rhombohedral Li3Ru3PdO8 in R-3m, with the lattice vectors of Li3Fe3PdO8 by r²SCAN → net magnetic moment 0.20 μB per atom
tetragonal ordered Sc0.5Al0.5N in P4/mmm by SCAN → lowest optical phonon at the zone centre (negative if imaginary) 116.3 cm⁻¹
tetragonal CaPbTi2O6 in P4/mmm by LDA (remark: doubtful: it includes the strain energy of another functional's geometry) → formation energy -3.08 eV per atom
rutile TiO2, (001) plane strained biaxially by +1% by r²SCAN → lattice constant a 4.643 Å, lattice constant c 2.936 Å, density 4.192 g/cm³, mean distance to the nearest neighbour 1.947 Å, shortest distance from O to its first shell of neighbours 1.947 Å, longest distance from O to its first shell of neighbours 2.004 Å [experiment: unstrained TiO2 (rutile, P42/mnm): a = 4.593 Å, density 4.2 g/cm³ (specific gravity)]